DFT results

crystal, space group, system, experiment, functional, volume per atom [Å^3/atom]
WMo₆C₇, P-6m2, (11-20)-plane biaxial strain: +1.6%, -, PBEsol, 10
forsterite (magnesium orthosilicate), -, uniaxial strain ε = -0.75% along [100], unstrained Mg2SiO4 (Pnma): volume = 10.37 Å³/atom (diffraction), PET-MAD-S 1.6 (machine-learned potential), 10
SnGeSi, Cm, +0.8% biaxial strain in the (100) plane, -, PBE, 27
hcp Ni, P63/mmc, spins ferromagnetic, "Ni (Fm-3m): volume = 10.94 Å³/atom (293 K, diffraction)", PBEsol, 10
B2 silver chloride, -, -, AgCl (Fm-3m): volume = 21.33 Å³/atom (diffraction), PBEsol, 18
Zr₃C₂N, P6₃/mcm, -, -, PBEsol, 12
ordered LuIn₁.₅Ga₁.₅, Pmm2, -, -, PBE, 22
ordered Ge₁.₅Si₁.₅N₄, Pm, (100)-plane biaxial strain: -1.2%, -, PBE, 12
Ba₂Zr₇O₁₆, R-3, -, -, rigid-ion Morse (force field), 13
CrTaN2, P4/mmm, -, -, PBE, 10
ZrNiSi₂, Pmn2₁, (001)-plane biaxial strain: +1.6%, -, LDA, 14
rock-salt scandium nitride, Fm-3m, -, volume = 11.46 Å³/atom (diffraction), PBE, 11
LaPt5, P6/mmm, +0.8% uniaxial strain along [1-100], unstrained LaPt5 (P6/mmm): volume = 18.42 Å³/atom (diffraction), optB88-vdW, 19
InGaO₃, I4/mcm, external pressure of 7.5 GPa, InGaO3 (P63/mmc) at ambient pressure: volume = 11.42 Å³/atom (diffraction), r²SCAN, 10
H₃AlS₃, P2₁2₁2₁, -, -, PBE, 14
cadmium tin nitride, R3m, external pressure of 3 GPa, -, PBEsol, 15
CoAl₃, Pm-3m, uniaxial strain ε = +3% along [111], -, r²SCAN, 13
InBN₂, P-6m2, -, -, rev-vdW-DF2, 15
Zr4SSe6Te, Pm, -, -, PBE+D3(BJ), 25
ordered Sn₀.₃Si₀.₇, Imm2, -, -, PBE, 25
RuCoNi₂Si₈, P4/mmm, -, -, PET-OMat-S (machine-learned potential), 14
In4Se3S, P3m1, -, -, vdW-DF-C09, 28
TaNbO₅, Pm, (010)-plane biaxial strain: +1.2%, -, PBE, 14
V₂CO, R-3m, external pressure of 3 GPa, -, PBEsol, 9